Computed values

crystal	symmetry	case	method	remark	V/N [A^3/atom]	experiment
β-BiI	-	(100) plane strained biaxially by +3.6%	PET-MAD-S 1.6+D3(BJ) (machine-learned potential)	-	42	unstrained BiI (C2/m): volume 39.78 Å³/atom (diffraction)
ordered W$_{0.5}$Mo$_{0.5}$Se$_2$	P$\bar{6}$m2, No. 187	-	optB88-vdW	-	22	-
Co3Pd	C2/m	-	EAM (force field)	-	12	-
ordered Hf$_{0.5}$Zr$_{1.5}$CN	Cm, No. 8	(100) plane strained biaxially by +1.5%	GGA-PBE	-	13	-
NbTi$_2$O$_6$	P$\bar{3}$m1, No. 164	-	MACE-MPA-0 (machine-learned potential)	-	10	-
Ta$_3$VO$_{10}$	Pm, No. 6	at 15 GPa	r²SCAN	-	13	-
RuCoAl2	P4/mmm	-	LDA	-	12	-
Pb2SiN2Cl2	C2/m	-	GGA-PBE	doubtful	23	-